Simulation summary

tetragonal NdTiO₂S (P4/mmm, no. 123) | MACE-MPA-0 (machine-learned potential) | elastic stiffness coefficient c44: 22.73 GPa | isotropic Poisson ratio (VRH): 0.356 | isotropic aggregate V_P: 6.046 km s⁻¹ | transverse elastic wave velocity in the polycrystal: 2.861 km s⁻¹ | Debye temperature derived from elastic moduli: 387.7 K
monoclinic TaNb₂VC₂ (Cm, no. 8), +3.6% strain along the [100] axis, no transverse cell relaxation | r2SCAN | average nearest-neighbour interatomic distance: 2.134 Å | minimum distance from Ta to its nearest neighbors: 2.165 Å | first-shell Ta bond distance (max.): 2.183 Å
tetragonal Hf₂ZrTiO₈ (P4̄2m, no. 111), biaxially strained by -1.5% in the (001) plane | r2SCAN | harmonic mean of the directional hole effective masses: 2.598 m0
Mn5Si3 (P63/mcm), -1.5% biaxial strain in the (0001) plane | PET-OMat-S (machine-learned potential) | V/N: 11 Å3/atom; vs lab value: unstrained Mn5Si3 (P63/mcm): volume 12.38 Å³/atom (diffraction)
NbFeB (P-62m) | PBEsol (remark: doubtful) | magnetic moment: 0.0 μB per atom
WTe2, sheet | PBEsol | CBM depth below vacuum: 3.5 eV
TaTiMo₂Se₈, 2D sheet | LDA | electron work function: 5.8 eV
rhombohedral CaAl₂HfO₆ (R32, no. 155) | r2SCAN | V/N: 10 Å3/atom